DFT results

Formula  Symmetry  System  Method  Remark  Result  experiment
HfSe2  P-3m1  under -0.5% of biaxial strain in the (0001) plane  PBEsol  -  theoretical widest gap near the Fermi level 0.240 eV; theoretical gap between filled and empty levels 0.240 eV  HfSe2 (P-3m1): band gap 1.13 eV (n-type)
MoWS3Se  P3m1  bismuth-for-selenium substitution, 1 in 4  PBE  doubtful: the moment doesn't fit the electron count, so bands are partly filled on this k-mesh  theoretical widest gap near the Fermi level 0.535 eV; theoretical gap between filled and empty levels 0.000 eV  -
Ge3Si3N8  P-6  O substituting for N (next to 3 Ge), 6.25% O  PBE0  -  theoretical widest gap near the Fermi level 4.075 eV; theoretical gap between filled and empty levels 0.000 eV  -
corundum-type In2O3  R-3c  Si substituting for In, 1 in 12  AM05  -  theoretical widest gap near the Fermi level 1.029 eV; theoretical gap between filled and empty levels 0.000 eV  undoped In2O3 (corundum type, R-3c): band gap 3.0 eV (approximate)
GeSi5  P3m1  -  PBEsol  -  theoretical widest gap near the Fermi level 0.280 eV; theoretical gap between filled and empty levels 0.280 eV  -
Al4YN5  C2/m  hafnium-for-aluminum substitution (6-fold site), 1 in 24  r2SCAN  -  theoretical widest gap near the Fermi level 2.198 eV; theoretical gap between filled and empty levels 0.000 eV  -
Mo2W2Te5Se3  Cm  -  LDA  -  theoretical widest gap near the Fermi level 0.641 eV; theoretical gap between filled and empty levels 0.641 eV  -
AlGa3In2As6  Cm  neutral indium monovacancy (site 2 of 2), 36-atom cell  r2SCAN  -  theoretical widest gap near the Fermi level 0.623 eV; theoretical gap between filled and empty levels 0.000 eV  -
GaInSe2  -  neutral selenium monovacancy (next to 3 In) in a sheet, under +2% of biaxial strain in its plane, 36-atom cell  HSE06@PBE  -  theoretical widest gap near the Fermi level 1.568 eV; theoretical gap between filled and empty levels 1.568 eV  -
AgCl  R-3m  cadmium-for-silver substitution, under -3% of biaxial strain in the (111) plane, 1 in 16  LDA  -  theoretical widest gap near the Fermi level 0.490 eV; theoretical gap between filled and empty levels 0.000 eV  undoped AgCl (rock-salt, Fm-3m): band gap 3.2 eV (300 K, indirect)
WS2  P63/mmc  neutral sulfur monovacancy, under -1.5% of biaxial strain in the (0001) plane, 24-atom cell  GFN1-xTB (tight binding)  -  theoretical widest gap near the Fermi level 0.448 eV; theoretical gap between filled and empty levels 0.448 eV  undoped WS2 (P63/mmc): band gap 1.4 eV (indirect, bulk)
Pb3CdSe2Te2  R-3m  neutral Se-on-Pb antisite (next to 6 Se), 32-atom cell  PBE0  -  theoretical widest gap near the Fermi level 1.449 eV; theoretical gap between filled and empty levels 1.449 eV  -
SiSSe  -  bismuth-for-selenium substitution in a sheet, 1 in 12  PBE  -  theoretical widest gap near the Fermi level 0.554 eV; theoretical gap between filled and empty levels 0.000 eV  -
InGaP2  P3m1  -  PBEsol  -  theoretical widest gap near the Fermi level 0.608 eV; theoretical gap between filled and empty levels 0.608 eV  Ga0.5In0.5P (alloy, F-43m): band gap 1.9 eV (298 K, direct, random alloy (disordered Ga/In))
PtSn2S6  P-3m1  neutral sulfur-on-tin antisite defect, 36-atom cell  PBE0@PBE  doubtful: the step to a band edge, which was taken from another method's bands, may not hold here  theoretical widest gap near the Fermi level 2.042 eV; theoretical gap between filled and empty levels 2.042 eV  -
AlBP2  P3m1  neutral boron-on-aluminum antisite defect (site 1 of 3), 48-atom cell  PBEsol  -  theoretical widest gap near the Fermi level 0.332 eV; theoretical gap between filled and empty levels 0.332 eV  -
SnCdF6  R-3  neutral interstitial copper atom, 32-atom cell  PBE  -  theoretical widest gap near the Fermi level 0.226 eV; theoretical gap between filled and empty levels 0.000 eV  -
GaAl3O6  R3  neutral oxygen monovacancy (site 1 of 2), 40-atom cell  PBE0@PBE  -  theoretical widest gap near the Fermi level 5.393 eV; theoretical gap between filled and empty levels 5.393 eV  GaAl3O6 (alloy, R-3c): band gap 7.88 eV (film, XPS energy-loss onset)
ZnIn2Te4  I-4  neutral In vacancy (site 2 of 2), 35-atom cell  r2SCAN0  -  theoretical widest gap near the Fermi level 1.945 eV; theoretical gap between filled and empty levels 1.945 eV; net spin moment of the cell 1 μB; largest spin moment on one atom 0.291 μB  undoped ZnIn2Te4 (I-4): band gap 1.4 eV (roughly, a direct gap, at an unstated temperature, by optical absorption)
GeSi5N8  Pm  indium-for-silicon substitution (site 1 of 5), 1 in 10  HSE06  -  theoretical widest gap near the Fermi level 4.366 eV; theoretical gap between filled and empty levels 0.000 eV; net spin moment of the cell 1 μB; largest spin moment on one atom 0.288 μB  -
CaCN2  R-3m  -  r2SCAN  -  theoretical widest gap near the Fermi level 3.992 eV; theoretical gap between filled and empty levels 3.992 eV  -
Ti2LaKO6  P4/mmm  -  PBE0  -  theoretical widest gap near the Fermi level 4.035 eV; theoretical gap between filled and empty levels 4.035 eV  -
rhombohedral FeF3  R-3c  chlorine-for-fluorine substitution, 1 in 24  HSE06  not the ground state  theoretical widest gap near the Fermi level 3.261 eV; theoretical gap between filled and empty levels 3.261 eV; net spin moment of the cell 40 μB; largest spin moment on one atom 4.412 μB  -
Bi3Sb3Se4Te5  P1  neutral tellurium-on-selenium antisite defect (next to 1 Bi and 2 Sb), 30-atom cell  r2SCAN+D3(BJ)  -  theoretical widest gap near the Fermi level 0.449 eV; theoretical gap between filled and empty levels 0.449 eV  -
ScGa2AlO6  Cm  neutral Sc-on-Ga antisite (site 2 of 2), 30-atom cell  HSE06  -  theoretical widest gap near the Fermi level 5.398 eV; theoretical gap between filled and empty levels 5.398 eV  -
Si2GeN4  P1  neutral nitrogen monovacancy (site 9 of 16), 28-atom cell  r2SCAN+rVV10  doubtful  theoretical widest gap near the Fermi level 1.006 eV  -
hieratite (K2SiF6)  -  neutral fluorine monovacancy, 36-atom cell  PBE0  -  theoretical widest gap near the Fermi level 5.761 eV; theoretical gap between filled and empty levels 3.620 eV; net spin moment of the cell 1 μB; largest spin moment on one atom 0.092 μB  undoped K2SiF6 (Fm-3m): optical gap 9.6 eV (powder, 7.3 K, exciton peak in synchrotron VUV luminescence excitation spectrum)
layered hexagonal AlN  -  neutral aluminum interstitial, 48-atom cell  r2SCAN  -  theoretical widest gap near the Fermi level 2.302 eV; theoretical gap between filled and empty levels 0.000 eV  AlN (phase not stated): band gap 6.0 eV (gate dielectric)
ZrSe2  Pca21  -  PBEsol  -  theoretical widest gap near the Fermi level 0.472 eV; theoretical gap between filled and empty levels 0.472 eV  ZrSe2 (P-3m1): band gap 1.12 eV (single crystal, optical absorption)
β-GaS  P63/mmc  Cd substituting for Ga, under -2.25% of biaxial strain in the (0001) plane, 1 in 16  PBE+D3(BJ)  doubtful: the moment doesn't fit the electron count, so bands are partly filled on this k-mesh  theoretical widest gap near the Fermi level 1.500 eV; theoretical gap between filled and empty levels 0.000 eV  undoped GaS (P63/mmc): band gap 2.4 eV (approximate)
rutile SnO2  -  neutral oxygen monovacancy, 24-atom cell  HSE06@PBE  -  theoretical widest gap near the Fermi level 1.776 eV; theoretical gap between filled and empty levels 1.776 eV  SnO2 (P42/mnm): band gap 3.6 eV (n-type)
Zn3MgTe4  I-42m  -  PBE+D3  -  theoretical widest gap near the Fermi level 1.416 eV; theoretical gap between filled and empty levels 1.416 eV  Zn3MgTe4 (alloy, F-43m): band gap 2.4 eV (UV-vis-NIR transmittance)